First-principles data

compound; space group; case; method; result; experiment
TiTaNbMo2Tc2; Pnma; -; r2SCAN; V/N 16 A^3/atom; -
PbCoMnF6; P312; -; HSE06; ΔH_f -2.6 eV/atom; -
Ti2V5W5Cd6; Amm2; -; r2SCAN; V/N 17 A^3/atom; -
zinc diphosphate (Zn2P2O7); C2/c; -; r2SCAN; V/N 11 A^3/atom; volume 10.96 Å³/atom (diffraction)
Sr8Ca8Y7Ru8O45(BO3); P1; -; HSE06; calculated energy gap 2.3 eV; -
Na2B4N5H; Pnma; -; r2SCAN; "rigidity modulus 37 GPa; Young's modulus of elasticity 94 GPa"; -
CaTh2Ge2(110); P4/mbm; -; r2SCAN; surface energy per unit area 1.2 J m⁻²; -
Hf2TiAl; I4/mmm; -; r2SCAN; ΔH_f -0.2 eV/atom; -
BaLa2NiO5; P4/nmm; -; r2SCAN+U; bulk modulus 98 GPa; -
alpha-GeTe; R3m; (11-20) surface; r2SCAN; surface energy per unit area 0.3 J m⁻²; -
SrAl2O4; P21; (010) surface; r2SCAN; surface energy per unit area 1.5 J m⁻²; -
barium tantalum oxynitride (BaTaO2N); Cmc21; -; r2SCAN+rVV10; ΔH_f -2.7 eV/atom; -
Si3C3H; R-3m; -; r2SCAN+rVV10; net spin moment 0.0 Bohr magnetons per atom; -
Nd2Sc2SnSiO; C2/m; -; r2SCAN; "D_calc 5.82 g cm⁻³; decomposition energy ΔE_d (compound minus competing phases) 2 meV per atom; N(E_F) 0.40 per eV per atom"; -
Tl2CaO2; R-3m; -; rev-vdW-DF2; V/N 19 A^3/atom; -
Sc2W7; I4/mmm; -; r2SCAN+rVV10; "rigidity modulus 99 GPa; Young's modulus of elasticity 250 GPa"; -
Fe7Rh6; R-3; -; r2SCAN; "D_calc 9.71 g cm⁻³; decomposition energy ΔE_d (compound minus competing phases) 178 meV per atom; crystal binding energy relative to isolated atoms 5.07 eV/atom; N(E_F) 0.91 per eV per atom"; -
LiGdHg2Cd12S16; Cm; -; r2SCAN+rVV10; "D_calc 5.02 g cm⁻³; decomposition energy ΔE_d (compound minus competing phases) 49 meV per atom; crystal binding energy relative to isolated atoms 3.09 eV/atom"; -
BeWO4; P3121; (10-12) surface; r2SCAN; surface energy per unit area 0.6 J m⁻²; -
Mg3V2O8; P4332; -; HSE06; ΔH_f -2.7 eV/atom; -
Cs2Ba25Ti2O28; P4mm; compare: mixture; LDA; "volume in the local-density approximation 22.36 A^3/atom; LDA formation energy -2.789 eV/atom"; -
GeSi9; R-3m; -; HSE06+D3; "calculated minimum vertical gap between the valence and conduction bands 1.87 eV; calculated band-gap energy (incl. SOC) 0.69 eV; D_calc 2.73 g cm⁻³; decomposition energy ΔE_d (compound minus competing phases) 6 meV per atom"; -
ζ-niobium(V) oxide; -; -; r2SCAN; calculated minimum vertical gap between the valence and conduction bands 3.19 eV; Nb2O5 (orthorhombic, Pbam): band gap 3.5 eV
MnAg5In2(010); Pmm2; -; r2SCAN; surface energy per unit area 0.8 J m⁻²; -